First-principles data

zirconium dioxide (ZrO2) [Cmcm, #63] by r²SCAN -> cell volume per atom 15 Å3/atom; vs experiment: ZrO2 (P21/c): volume = 11.73 Å³/atom (298 K, diffraction)
RbLiO2 [C2/m, #12] by r²SCAN -> cell volume per atom 14 Å3/atom
ZrGa3 [I4/mmm], no spin by r²SCAN -> cell volume per atom 17 Å3/atom; vs experiment: ZrGa3 (I4/mmm): volume = 17.21 Å³/atom (diffraction)
RhOSe [Iba2, #45] by r²SCAN+rVV10 -> cell volume per atom 14 Å3/atom
YScF6 [P2_1/m, #11] by r²SCAN -> cell volume per atom 11 Å3/atom
Cu3Si4O10(OH)2·H2O [P1, #1] by r²SCAN+U+rVV10 -> cell volume per atom 10 Å3/atom
Y2CoSnO6 [P2_1/c, #14] by r²SCAN+U+rVV10 -> cell volume per atom 12 Å3/atom
Y3GaO6 [R-3, #148], no spin by r²SCAN+U -> cell volume per atom 13 Å3/atom
CaBi2ZrS6 [P2/c, #13] by r²SCAN -> cell volume per atom 27 Å3/atom
Bi2IrVTe6 [P3, #143] by r²SCAN+rVV10 -> cell volume per atom 30 Å3/atom
LaTa5N4 [Cmcm, #63] by r²SCAN -> cell volume per atom 14 Å3/atom
V3Sn2 [R-3m] by r²SCAN -> cell volume per atom 19 Å3/atom
CsRbTl2Fe2Cr2V2O10(PO4)2 [P21/m] by r²SCAN+U -> cell volume per atom 15 Å3/atom
FeSe [I-4m2] by r²SCAN -> cell volume per atom 22 Å3/atom; vs experiment: FeSe (P4/nmm): volume = 19.66 Å³/atom (295 K, diffraction)
CuGaAl2PN5 [P1, #1] by r²SCAN -> cell volume per atom 10 Å3/atom
LaRuSiO5 [Pbam] by r²SCAN+rVV10 -> cell volume per atom 12 Å3/atom
Mo9O26Cl2 [Cm, #8] by r²SCAN+rVV10 -> cell volume per atom 14 Å3/atom
Ba2Sb2Te5 [P212121] by HSEsol -> cell volume per atom 35 Å3/atom
NaSrTiRuO6 [I-4] by r²SCAN -> cell volume per atom 12 Å3/atom
Ac2O2Se [I4/mmm, #139] by r²SCAN+rVV10 -> cell volume per atom 22 Å3/atom
Ge2C [C222] by r²SCAN -> cell volume per atom 19 Å3/atom
LiTa3Ir3AlSn2 [Imm2, #44] by r²SCAN -> cell volume per atom 18 Å3/atom
Ca3TiOS4 [P4/mmm, #123] by r²SCAN -> cell volume per atom 19 Å3/atom
Ti15MnC13 [R3m, #160] by PBEsol -> cell volume per atom 11 Å3/atom